DFT results

* cubic barium stannate (space group Pm-3m, #221): HSE06 theoretical energy band gap 2.62 eV [measured: band gap = 3.1 eV (perovskite)]
* orthorhombic Ca3V2O7 (space group Cmc21, #36): r2SCAN+U, with HSE06's ε∞ highest phonon frequency at Γ with the non-analytical term correction 784 cm⁻¹
* monoclinic BiAl(BO3)2 (space group C2, #5): G0W0 with spin-orbit coupling theoretical energy band gap 6.44 eV
* tetragonal CaNi4Ga2(310) surface (space group P42/mnm, #136): RPBE DFT-RPBE adsorption energy E_ads of H -0.73 eV, NH2 adsorption energy (RPBE) -0.88 eV, energy of adsorption of H minus that of NH2 using the Hammer–Hansen–Nørskov revised PBE (RPBE) functional 0.15 eV
* tetragonal Mo3B2(001) surface (space group P4/mbm, #127), slab: large: RPBE DFT-RPBE adsorption energy E_ads of C 0.43 eV, DFT-RPBE adsorption energy E_ads of O -1.52 eV, RPBE adsorption energy difference E_ads(C) − E_ads(O) 1.95 eV
* cubic Be15FeS16 (space group I-43m, #217): r2SCAN (remark: the magnetic order is undecided) maximum magnetic moment on an individual atom 3.23 Bohr magnetons, μ_0M_s 0.10 T
* tetragonal SrHg2In2 (space group I4/mmm, #139): r2SCAN+rVV10 G 21 GPa, E 55 GPa
* monoclinic Nb16V15SbO80 (space group Cm, #8): r2SCAN net magnetization 0.00 μ_B/atom
* KCrO2 (space group R-3m), (10-14) surface: r2SCAN+U IP 2.83 eV
* orthorhombic Dy2Nb3Si4 (space group Pnma, #62): r2SCAN G 102 GPa, E 249 GPa
* β-CsBiS2(100) surface: r2SCAN+rVV10 IP 4.24 eV
* orthorhombic KSbClF3 (space group Pbca, #61): r2SCAN theoretical Eg^dir 5.13 eV
* cubic La3HgN (space group Pm-3m, #221): r2SCAN G 38 GPa, E 96 GPa
* cubic ZrRh3B(310) surface (space group Pm-3m, #221): r2SCAN vacuum work function 4.45 eV
* orthorhombic TbMgNi(010) surface (space group Cmcm, #63): RPBE (remark: on the Tb side of (010), C next to Tb, H to Ni and Tb) Ea(CH4(g) dissociative adsorption, RPBE) 1.015 eV, RPBE energy of the CH4 dissociation transition state relative to the gas-phase molecule and clean surface 1.01 eV, dissociative chemisorption energy of CH4 with fragments on neighbouring sites at the RPBE level -0.05 eV
* orthorhombic Na3Sr2TaO6 (space group Fddd, #70): DD-RSH-CAM with spin-orbit coupling theoretical energy band gap 7.16 eV
* rhombohedral indium fluoride (InF3) (space group R-3c, #167), no spin: r2SCAN+rVV10 heat of formation -2.83 eV/atom [measured: InF3 (R-3c): formation enthalpy = -1189.9 kJ/mol (298 K)]
* tetragonal Nb5W4(110) surface (space group I4/mmm, #139): the study of adsorption in HSE06+D4 (starting from r2SCAN's structures) HSE06-D4 Ead of O -2.41 eV, HSE06-D4 Ead of N -2.51 eV, E_ads(N) − E_ads(O) (HSE06+D4) -0.10 eV
* cubic PdGa (space group P213, #198): r2SCAN V/N 14.8 Å3/atom [measured: volume = 14.68 Å³/atom (295 K, diffraction)]
* tetragonal KZn2GaTe4 (space group I-42m, #121): HSE06 net magnetization 0.00 μ_B/atom
* monoclinic Rb2Hg3Br8 (space group Cm, #8): r2SCAN+rVV10 heat of formation -0.98 eV/atom
* cesium silver bismuth chloride double perovskite(110) surface (space group Fm-3m, #225): r2SCAN+rVV10 CO adsorption energy with the functional used in this calculation -0.508 eV, CO bond distance in the adsorbed state 1.130 Å
* cubic NdCu4Ag (space group F-43m, #216), neutral copper vacancy (V_Cu), Cu-rich: r2SCAN formation energy E_f 0.92 eV
* trigonal Cr2UO6 (space group P-31m, #162): r2SCAN+rVV10 G 87 GPa, E 231 GPa